Computed values

Task: estimate the DFT (PBE) result for a (001) thin film of ScS (slab thickness of about 8 Å).
Answer: calculated band-gap energy 0.00 eV

Q: What does DFT (PBEsol) give for molybdomenite (PbSeO<sub>3</sub>)?
A: The calculated band-gap energy is 2.78 eV.
As measured, it has a band gap of 3.17 eV.

Q: What does DFT (PBE) give for the (110) surface of Y2Sc2InN5 (I4/mmm) (4.7 Å film)?
A: The calculated band-gap energy is 0.36 eV.

Q: What does HSE06@PBE give for ordered Al<sub>0.5</sub>Ga<sub>0.5</sub>N (P3m1)?
A: The calculated band-gap energy is 3.99 eV.

Task: estimate the DFT-LDA result for MgZnGeO<sub>4</sub> (C2/m).
Answer: calculated band-gap energy 2.28 eV

Task: estimate the HSE06@PBE result for the (11-20) surface of ordered AlAs<sub>0.5</sub>Sb<sub>0.5</sub> (R3m) (t<sub>film</sub> = 6.3 Å).
Answer: calculated band-gap energy 0.66 eV

Task: estimate the optB88-vdW result for ordered ZnSe<sub>0.75</sub>Te<sub>0.25</sub> (Amm2).
Answer: calculated band-gap energy 0.61 eV

Q: What does r2SCAN meta-GGA give for La<sub>3</sub>VO<sub>6</sub> (P-62m)?
A: The calculated band-gap energy is 0.53 eV.

Q: What does HSEsol give for a free-standing 2D crystal of HfZrN<sub>2</sub>I<sub>2</sub> (R3m) (layer count 2)?
A: The calculated band-gap energy is 1.50 eV.

Task: estimate the DFT (PBE) result for BC2P (Pmm2).
Answer: calculated band-gap energy 0.23 eV

Q: What does PBE+D3(BJ) give for SnSSe (P2<sub>1</sub>/m)?
A: The calculated band-gap energy is 0.64 eV.
Experiment gives SnSSe (alloy, P-3m1) a band gap of 1.59 eV (nanostructure, diffuse reflectance).

Task: estimate the DFT (PBE) result for Li<sub>4</sub>MnFe<sub>3</sub>As<sub>4</sub>O<sub>16</sub> (Pm) (remark: not the ground state).
Answer: calculated band-gap energy 0.17 eV